Simulation summary

PBEsol run on Cu4In3Sn [Pmm2], -2% uniaxial strain along [100] finished: atomic volume = 17.5 Å³ per atom
PBEsol run on ordered Sc0.5Ga0.5N [Pna21] finished: crystal density = 4.689 g/cc, mean nearest-neighbour (NN) spacing = 1.979 Å, lattice parameter along the a axis = 5.804 Å, length of lattice vector b = 6.800 Å, lattice constant c = 5.121 Å, closest interatomic contact involving gallium = 1.938 Å
PBE+D3(BJ)-ATM run on argutite (GeO2) finished: calculated bandgap = 1.38 eV [measured: band gap = 4.68 eV (rutile)]
PBE run on Sr2LaTaO6 [Pmm2] (remark: doubtful: it includes the strain energy of another functional's geometry) finished: E_form = -2.98 eV atom⁻¹
TPSS run on AlB3N3P [P3m1] finished: calculated minimum vertical band gap = 1.688 eV
PBE run on SrRuO3 [I4/mcm], at 5 GPa (remark: doubtful: the run may have ended in a false, metastable or unconverged electronic or spin state) finished: density of states at the Fermi energy = 1.241 states/eV per atom, largest on-site spin moment = 0.000 μB [measured: SrRuO3 (perovskite, Pnma) at ambient pressure: ordered moment = 1.4 μB (for Ru, neutron diffraction)]
PET-MAD-S 1.6 (machine-learned potential) run on ordered Sc0.5In0.5N [R-3m], uniaxially strained by +0.8% along [0001] finished: atomic volume = 12.0 Å³ per atom
MS2 run on W2MoPd3Si3 [I4mm] (remark: doubtful: it includes the strain energy of another functional's geometry) finished: E_form = 0.02 eV atom⁻¹
r²SCAN run on cubic InN, -4.5% biaxial strain parallel to (001), zero out-of-plane strain (remark: doubtful: the gap is so narrow that the bands may be crossed or inverted) finished: calculated minimum vertical band gap = 0.052 eV [measured: unstrained InN (zincblende, F-43m): band gap = 0.61 eV (direct)]
GFN1-xTB (tight binding) run on ordered Si0.5Ge0.375Sn0.125 [Cm], uniaxially strained by +2.4% along [010], zero transverse strain finished: strain energy Es = 5.352 meV atom⁻¹, uniaxial stress (tension positive) = 2.895 GPa
PBEsol run on TiO2 [Pnma], (010) biaxial strain, ε = +1.5% finished: lattice parameter along the a axis = 6.003 Å, length of lattice vector b = 3.674 Å, lattice constant c = 9.165 Å, crystal density = 2.624 g/cc, mean nearest-neighbour (NN) spacing = 1.830 Å, minimum first-shell distance around O = 1.783 Å [measured: unstrained TiO2 (rutile, P42/mnm): density = 4.25 g/cm³ (synthetic)]
PET-OMat-S (machine-learned potential) run on TaNb2N3 [P-6m2], +1.5% biaxial strain in the (0001) plane finished: atomic volume = 11.3 Å³ per atom
revPBE run on NbN [Fm-3m] finished: atomic volume = 10.8 Å³ per atom [measured: volume = 10.52 Å³/atom (diffraction)]
PBE run on Ba2ScTaO6 [P4/mmm] finished: lattice parameter along the a axis = 4.139 Å, lattice constant c = 8.423 Å, crystal density = 6.865 g/cc, mean nearest-neighbour (NN) spacing = 2.190 Å, minimum first-shell distance around O = 1.964 Å, longest O–X distance (X = first-shell neighbor) = 2.070 Å
LDA run on Mg4SSeTe2 [P-42m], (001) biaxial strain, ε = -0.5% finished: calculated minimum vertical band gap = 1.770 eV
LDA run on Al5InSb6 [P31m], (0001) biaxial strain, ε = -1% (remark: doubtful) finished: ε∞ (isotropic average) = 12.08, directionally averaged long-wavelength refractive index = 3.476
LDA run on ordered Hg0.5Zn0.5S [P-6m2] finished: atomic volume = 21.6 Å³ per atom
SevenNet-0 (machine-learned potential) run on ZrCoP [F-43m] finished: longitudinal wave speed cL in a polycrystal = 5.907 km/s, shear sound speed (polycrystalline) = 2.595 km/s, θD^el = 348.6 K
PBEsol run on TaMnH [Amm2] finished: magnetic moment = 0.45 μ_B/atom
PBEsol run on C14 ScFe2 [P63/mmc], spin polarization neglected finished: lattice parameter along the a axis = 4.736 Å, lattice constant c = 7.951 Å, crystal density = 6.738 g/cc, mean nearest-neighbour (NN) spacing = 2.487 Å [measured: ScFe2 (P63/mmc): a = 4.954, c = 8.104 Å (powder, energy-dispersive XRD at zero pressure)]
TPSS run on famatinite Cu3SbS4 [I-42m] finished: density of states N(E) averaged over approximately EF ± 0.2 eV = 0.175 states/eV per atom
PBE run on TiNbTa2Si8 [C222], (010) biaxial strain, ε = -3.6% finished: lattice parameter along the a axis = 4.634 Å, length of lattice vector b = 8.600 Å, lattice constant c = 16.73 Å, crystal density = 7.248 g/cc, mean nearest-neighbour (NN) spacing = 2.465 Å, minimum first-shell distance around Ti = 2.499 Å
MACE-MPA-0 (machine-learned potential) run on WNb [Cmmm] finished: Hill-averaged shear modulus GH = 92.79 GPa, VRH Young's modulus = 250.7 GPa, ν_VRH = 0.351, longitudinal wave speed cL in a polycrystal = 5.465 km/s, shear sound speed (polycrystalline) = 2.621 km/s, θD^el = 341.1 K
PBEsol run on Sr6CN2S [P4/mmm] (remark: without LO-TO splitting) finished: highest optical phonon frequency at Γ = 454 cm-1
PBE run on AlB4N4P [R3m], (0001) biaxial strain, ε = +0.75% finished: density of states N(E) averaged over approximately EF ± 0.2 eV = 0.037 states/eV per atom, strain energy Es = 1.389 meV atom⁻¹, mean in-plane stress σ∥ (positive = tensile) = 4.031 GPa
PBE run on W4MoCAs4 [P3m1], -2.25% biaxial strain in the (11-20) plane, other dimensions held finished: density of states N(E) averaged over approximately EF ± 0.2 eV = 0.437 states/eV per atom, strain energy Es = 27.51 meV atom⁻¹, mean in-plane stress σ∥ (positive = tensile) = -13.97 GPa
PBE run on ordered VSi0.5Ge1.5 [Amm2] finished: atomic volume = 14.4 Å³ per atom
PBE run on ordered RbCl0.8I0.2 [P4/mmm], at 1.5 GPa finished: atomic volume = 35.6 Å³ per atom
PBEsol run on post-perovskite CaRuO3 (remark: doubtful) finished: density of states at the Fermi energy = 0.546 states/eV per atom
PBEsol run on Pt4Ni2Ge3 [Amm2], uniaxially strained by -1% along [001] finished: lattice parameter along the a axis = 3.297 Å, length of lattice vector b = 11.73 Å, lattice constant c = 6.652 Å, crystal density = 14.40 g/cc, mean nearest-neighbour (NN) spacing = 2.447 Å, minimum first-shell distance around Ge = 2.374 Å
PBEsol run on Cu2CdPbO4 [P4mm] (remark: doubtful: it includes the strain energy of another functional's geometry) finished: E_form = -0.60 eV atom⁻¹
PBE run on KScHf2O6 [P4/mmm] finished: atomic volume = 13.5 Å³ per atom